{"formula": "AlB₃As₄", "sg": "Imm2", "xc": "PBEsol+D3(BJ)", "remark": "doubtful", "density of electronic states g(E) within roughly 0.2 eV on either side of the Fermi level [states/eV per atom]": 0.062}
{"formula": "AgCuS2", "sg": "P21/c", "case": "-0.75% biaxial strain in the (001) plane", "xc": "PET-OMat-S (machine-learned potential)", "remark": "doubtful: it relaxed to a cell whose proportions differ from the given one's by over 8%", "strain-induced change in total energy [meV atom⁻¹]": 0.505, "⟨σ∥⟩ (tension positive) [GPa]": -0.578}
{"formula": "Mg₂CuCd intermetallic", "sg": "Fm3̄m", "xc": "DFT (LDA)", "elastic tensor component C44 [GPa]": 54.64, "isotropic Poisson ratio (VRH)": 0.339}
{"formula": "manganese aluminum boride MAB phase", "case": "+2.4% uniaxial deformation along [100]", "xc": "DFT-r2SCAN", "density of electronic states g(E) within roughly 0.2 eV on either side of the Fermi level [states/eV per atom]": 0.756, "degree of spin polarisation around EF [%]": -39.11, "largest on-site spin moment [Bohr magnetons]": 2.298, "expt.": "unstrained Mn2AlB2 (Cmmm): ordered moment = 0.71 μB (for Mn, 1.6 K, neutron powder diffraction)"}
{"formula": "ZrNi₄As₂ (zirconium nickel arsenide)", "sg": "P4₂/mnm", "case": "ε_biax = +1% in the (001) plane", "xc": "DFT-PBEsol", "V/N [A^3/atom]": 13.1}
{"formula": "GaAlP₂ (gallium aluminum phosphide)", "sg": "P3m1", "case": "at p = 8 GPa", "xc": "DFT-PBEsol", "remark": "without LO-TO splitting", "highest-frequency Γ mode without LO–TO splitting [cm-1]": 488}
{"formula": "tetragonal perovskite lead titanate", "case": "ε_biax = -0.5% in the (110) plane", "xc": "DFT-PBEsol", "remark": "without LO-TO splitting", "highest-frequency Γ mode without LO–TO splitting [cm-1]": 647, "expt.": "unstrained PbTiO3 (tetragonal, P4mm): highest zone-centre phonon = 794 cm⁻¹ (single crystal, A1(LO3) mode, Raman)"}
{"formula": "SrPbRu₂O₆ (strontium lead ruthenium oxide)", "sg": "Pmma", "case": "Pmma chemical order, 67% hetero-pairs", "xc": "DFT-PBE", "ΔEf [eV per atom]": -1.36}
{"formula": "Cu2NiSe3", "sg": "P-6m2", "case": "at 6 GPa", "xc": "SevenNet-l3i5 (machine-learned potential)", "V/N [A^3/atom]": 18.4}
{"formula": "CaNa₂NI", "sg": "P4/mmm", "case": "-1.5% uniaxial deformation along [100]", "xc": "DFT-PBEsol", "calculated VBM–CBM gap [eV]": 0.00}
{"formula": "Cd₂Cs₂Cl₃I₃", "sg": "P4̄m2", "xc": "DFT-PBE", "effective mass of electrons [m_0]": 0.15}
{"formula": "AuAg2Pd3", "sg": "Amm2", "xc": "DFT (LDA)", "mass density [g/cc]": 13.35, "mean NN distance [angstrom]": 2.751, "lattice parameter a [angstrom]": 4.596, "b lattice parameter [angstrom]": 2.763, "unit-cell parameter c [angstrom]": 14.34, "average nearest-neighbor distance at the 12-coordinate Pd site [angstrom]": 2.779}